First-principles data

| formula | symmetry | system | measured | theory | result |
|---|---|---|---|---|---|
| hexagonal Ta₄NbVN₆ (tantalum niobium vanadium nitride) | No. 174 | 2.5 GPa | - | DFT (r2SCAN) | unit-cell parameter a 5.159 angstrom; unit-cell parameter c 5.733 angstrom; theoretical density 11.96 g/cm³; mean nearest-neighbour distance 2.064 angstrom; minimum first-shell distance around V 2.119 angstrom; longest center-to-vertex distance in the V coordination polyhedron 2.119 angstrom |
| Sr3Co2O5Cl2 | I4/mmm | -0.75% uniaxial strain along [110] | unstrained Sr3Co2O5Cl2 (I4/mmm): a = 3.914, c = 24.01 Å (diffraction) | PBE+D3(BJ) | unit-cell parameter a 3.824 angstrom; unit-cell parameter c 24.21 angstrom; theoretical density 4.986 g/cm³; mean nearest-neighbour distance 2.241 angstrom; minimum first-shell distance around Co 1.842 angstrom; longest center-to-vertex distance in the Co coordination polyhedron 1.929 angstrom |
| SnGeSSe3 | Pm | - | - | PBE+D3(BJ) | unit-cell parameter a 6.358 angstrom; b-axis lattice constant 3.684 angstrom; unit-cell parameter c 11.80 angstrom; theoretical density 5.530 g/cm³; mean nearest-neighbour distance 2.584 angstrom; conventional-cell β 90.07 deg |
| monoclinic InAlO₃ (indium aluminum oxide) | No. 8 | +1.6% (010) biaxial strain | - | DFT (PBEsol) | unit-cell parameter a 12.23 angstrom; b-axis lattice constant 3.113 angstrom; unit-cell parameter c 6.010 angstrom; theoretical density 5.541 g/cm³; mean nearest-neighbour distance 1.913 angstrom; minimum first-shell distance around Al 1.798 angstrom |
| orthorhombic WTiO₄ (tungsten titanium oxide) | No. 65 | - | - | DFT (PBE) | unit-cell parameter a 6.685 angstrom; b-axis lattice constant 6.925 angstrom; unit-cell parameter c 2.875 angstrom; theoretical density 7.378 g/cm³; mean nearest-neighbour distance 1.992 angstrom; minimum first-shell distance around O 1.973 angstrom |
| monoclinic TaBiV₂O₁₀ (tantalum bismuth vanadium oxide) | No. 6 | 2 GPa | - | DFT (PBE) | unit-cell parameter a 3.962 angstrom; b-axis lattice constant 3.817 angstrom; unit-cell parameter c 12.77 angstrom; theoretical density 5.603 g/cm³; mean nearest-neighbour distance 1.832 angstrom; minimum first-shell distance around Bi 2.048 angstrom |
| hexagonal BaAlBO₃F₂ | No. 190 | - | a = 4.888, c = 9.403 Å (single crystal, 296 K, single-crystal X-ray diffraction) | DFT (PBEsol) | unit-cell parameter a 4.871 angstrom; unit-cell parameter c 9.299 angstrom; theoretical density 4.538 g/cm³; mean nearest-neighbour distance 1.730 angstrom |
| tetragonal PbRuO₄ (lead ruthenium oxide) | No. 113 | - | - | DFT (PBEsol) | unit-cell parameter a 4.727 angstrom; unit-cell parameter c 6.646 angstrom; theoretical density 8.324 g/cm³; mean nearest-neighbour distance 1.968 angstrom; minimum first-shell distance around Ru 1.928 angstrom; longest center-to-vertex distance in the Ru coordination polyhedron 1.987 angstrom |